With PBE+D3(BJ), we obtain for AuO4I [I-42m] (remark: doubtful) an average volume per atom of 16.0 Å³/atom.
With PBEsol, we obtain for HfZrO4 [Pc] (on the lattice of HfTiO4) an electron band mass of 0.78 m_0.
With HSE06, we obtain for 2H-CuInO2 [P63/mmc] a computed Eg^dir of 2.648 eV.
With PBEsol, we obtain for CoCrO₄ [Pnma] a distance from chromium to the furthest atom in its first coordination sphere of 1.730 Å.
With HSE06@PBE, we obtain for MgZrO₃ [Cm] (-3.6% biaxial strain parallel to (001)) a computed Eg^dir of 4.724 eV.
With RPBE, we obtain for HfTa₃C₄ [Pm3̄m] (+1% biaxial strain parallel to (111)) an average volume per atom of 11.8 Å³/atom.
Calculations on CrTi₂HfN₄ [Pmmm] (+2% biaxial strain parallel to (001)) with PBEsol yield an average volume per atom of 9.9 Å³/atom.
Calculations on ZnPb₃O₄ [P4mm] with PBE+D3(BJ) yield a computed band-gap energy of 1.57 eV.
Calculations on wurtzite CdSe with PBEsol yield a Hill-averaged shear modulus GH of 14.80 GPa, a VRH-averaged elastic modulus E of 40.57 GPa, an elastic constant C11 of 72.96 GPa, an elastic constant C12 of 44.53 GPa and an elastic constant C13 of 38.05 GPa. Experiment gives CdSe (P63mc) a shear modulus of 15.3 GPa, a Young's modulus of 50 GPa, a C11 of 74.9 GPa (wurtzite, single crystal, 298 K, adiabatic), a C12 of 46.09 GPa (single crystal, 298 K) and a C13 of 39.3 GPa (single crystal, 298 K).
Calculations on In2Si2O7 [Fd-3m] (on the lattice of In2Ge2O7) with HSE06@PBE yield a computed band-gap energy of 2.88 eV.
Calculations on Mg₃CdZn₂Se₆ [P3m1] (+3.38% [11̄00]/[0001] shear strain) with PBE yield a computed band-gap energy of 1.21 eV.
Calculations on ScNbO₄ [P4̄m2] with GW (G0W0 from LDA) yield a computed band-gap energy of 3.10 eV. Experimentally, ScNbO4 (P2/c) has an optical gap of 4.8 eV (from a fit with excitons, not a Tauc plot, at room temperature, by diffuse reflectance, on a powder).
With PBE, we obtain for MgNb2O6 [P42/mnm] a computed Eg^dir of 2.302 eV. In the lab, MgNb2O6 (Pbcn) shows an optical gap of 4.2 eV (single crystal, 15 K, optical absorption edge).
Calculations on La₂O₃ [P3̄m1] (+2.4% equibiaxial strain in (101̄0), other strain components zero) with PET-MAD-S 1.6 (machine-learned potential) yield an E_strained − E_unstrained of 13.14 meV atom⁻¹ and a direction-averaged in-plane stress σip (positive for tension) of 5.104 GPa.
With MACE-MPA-0 (machine-learned potential), we obtain for Ge₂SeTe [P4/mmm] a Hill-averaged shear modulus GH of 32.12 GPa, a VRH-averaged elastic modulus E of 80.86 GPa, an elastic constant C11 of 98.26 GPa, an elastic constant C12 of 60.71 GPa, an elastic constant C13 of 9.41 GPa and an elastic constant C33 of 147.3 GPa.
With PBEsol, we obtain for FeTaO₂Se₂ [P2/m] (uniaxially strained by -1.5% along [001]) a distance from iron to the furthest atom in its first coordination sphere of 2.127 Å and an average transverse strain of 0.534 %.
With PBE+D3(BJ), we obtain for CuGaS₂ [P4/mmm] an elastic-constant Debye temperature TD of 411.6 K. Experimentally, CuGaS2 (I-42d) has a Debye temperature of 356 K (T to 0 K limit).
With LDA, we obtain for ReRu [R3̄m] a near-Fermi-level density of states (DOS, window half-width ≈ 0.2 eV) of 0.988 states/eV per atom and a Fermi velocity averaged over the Fermi surface of 5.707 10⁵ m/s.
With LAK, we obtain for TiCu₃O₄ [P2/m] (at 1.5 GPa) a largest local spin magnetic moment μ_spin of 0.653 Bohr magnetons.
With PBEsol, we obtain for In₃BAs₄ [Cm] a B-site bond length averaged over the 4 nearest neighbours of 2.205 Å.
With HSE06, we obtain for Ga₂InN₃ [R3] a computed Eg^dir of 1.982 eV.
With PBEsol, we obtain for cubic Li₃Sb a ρ_calc of 3.461 g/cm3, a mean nearest-neighbour (NN) spacing of 2.811 Å, a length of lattice vector a of 6.492 Å and a Sb-site bond length averaged over the 8 nearest neighbours of 2.811 Å. In the lab, Li3Sb (Fm-3m) shows a density of 3.29 g/cm³ (β) and a = 6.559 Å (β, cubic, high-temperature phase).
With PBEsol, we obtain for MnFeCoNi [Pmm2] a magnetization M of 0.91 μ_B/atom. When MnFeCoNi (fcc, Fm-3m) is measured, the saturation moment per atom is 0.19 μB (as-cast, not at 0 K).
With non-SCC DFTB (tight binding), we obtain for alpha-cristobalite SiO₂ [P4₁2₁2] (-1.5% biaxial strain parallel to (001)) an average volume per atom of 13.0 Å³/atom. Experiment gives unstrained SiO2 (P41212) a volume of 14.40 Å³/atom (338 K, diffraction).
With optB86b-vdW, we obtain for KCo₂In₉ [P6/mmm] (at 2 GPa) a computed band-gap energy of 0.00 eV.
Calculations on KCo₂Hg₉ [P6/mmm] with PBE (remark: without LO-TO splitting) yield a highest phonon wavenumber at q = 0 (without LO–TO splitting) of 192 1/cm.
Calculations on NbMo₃Se₂Te₆ [Cm] with rev-vdW-DF2 yield a ρ_calc of 7.372 g/cm3, a mean nearest-neighbour (NN) spacing of 2.650 Å, a length of lattice vector a of 28.11 Å, a unit cell dimension b of 3.511 Å, a unit-cell edge length c of 6.081 Å and an angle between the a and c axes of the conventional cell of 101.7 °.
Calculations on GaAlPSb [Pmm2] with PET-OMat-S+D3(BJ) (machine-learned potential) yield a lowest ω_opt(Γ) (< 0 if imaginary) of 71.47 1/cm.
With vdW-DF-cx, we obtain for Zn₆SeTe₅ [P3m1] (+2% strain along [11̄00], no Poisson relaxation) an electron band mass of 0.12 m_0.
With rev-vdW-DF2, we obtain for Ge₄SSe₃ [Pm] (uniaxially strained by -0.5% along [010]) a length of lattice vector a of 4.391 Å, a unit cell dimension b of 3.825 Å, a unit-cell edge length c of 10.92 Å, a ρ_calc of 5.065 g/cm3, a mean nearest-neighbour (NN) spacing of 2.540 Å and a min. S–1NN distance of 2.436 Å.
With PW91, we obtain for B2 NiMn a magnetization M of 2.17 μ_B/atom.
With GW (G0W0 from PBE), we obtain for SnSi₃ [P4̄m2] a computed Eg^dir of 0.876 eV.